According to PET-OMat-S (machine-learned potential), Mn2SnSi [P-6m2] has a bulk modulus of 132 GPa.
At the DFT (PBE) level, RbSnF3 [Pm-3m] shows a bulk modulus of 41 GPa.
According to PET-MAD-S 1.6 (machine-learned potential), rutile TiO₂ [P4₂/mnm] has a bulk modulus of 217 GPa. Measurements on it find a bulk modulus of 222 GPa (rutile, isothermal, K' fixed at 4, high-pressure compression).
According to PET-OMAD-S (machine-learned potential), Zn₅S₃SeTe [C222₁] has a bulk modulus of 67 GPa.
According to SevenNet-0 (machine-learned potential), CsMnH₃ [Pm3̄m] has a bulk modulus of 42 GPa.
According to DFT (PBEsol), TiSi₂C₃ [P6₃mc] has a bulk modulus of 199 GPa.
According to DFT (PBE), fcc Ni has a bulk modulus of 195 GPa. In experiments on it, the bulk modulus is 186 GPa.
At the MACE-MPA-0 (machine-learned potential) level, zinc-blende SiGe [F-43m] shows a bulk modulus of 75 GPa.